Crystal & Space group & Functional & Largest atomic moment [μB] & Magnetisation [T] & Size of the spin polarisation at Fermi level [%] & Lead of parallel spins over the best other order [meV per magnetic atom] & experiment \\
\hline
iron digermanide & I4/mcm, tetragonal & r2SCAN & 2.08 & 0.00 & 0.0 & -68 & ordered moment 1.2 μB (tetragonal Al2Cu type, for Fe) \\
MnFe$_6$Rh & R$\bar{3}$m, rhombohedral & r2SCAN & 3.49 & 2.47 & 52 & 63.1 & - \\